Formula  Space group  Case  Method  Theoretical band gap [eV]  experimental value
β-NiMn  -  (1 1 0)-oriented surface, 4.1 Å film  PBEsol  0.00  bulk NiMn (L1_0, P4/mmm): band gap 0 eV (a metal, no gap)
InGaBi2  P3m1  -  PBE  0.00  -
monoclinic GeP  C2/m  -  PBE0@PBE  1.57  band gap 0.9 eV
BaRh<sub>2</sub>AsP  I4mm  (1 0 0)-oriented surface, 4.0 Å film  PW91  0.00  -
Cs4SnPbCl12  P4/mmm  -  PBEsol  1.63  -
Ba<sub>2</sub>Mg<sub>3</sub>Hf<sub>2</sub>Co<sub>2</sub>  P2/m  -  r2SCAN  0.00  -
rocksalt lithium chloride  Fm-3m  -  HSE06@PBE  7.57  band gap 9.4 eV
Ru<sub>3</sub>Sb  Pm-3m  -  RPBE  0.00  -
Ga2Te5  I4/m  -  HSE06@PBE  1.25  Ga2Te5 (I4/m): smallest direct gap 1.36 eV (film, optical absorption corrected for scattering)
BNbO<sub>4</sub>  I4<sub>1</sub>/amd  -  PBE0@PBE  5.39  -
SbNbTe<sub>4</sub>  Pmn2<sub>1</sub>  2D slab, 2 layers  LDA  0.00  -
YTaSe6  Pm, no. 6  sheet, 2 layers  LDA  0.00  -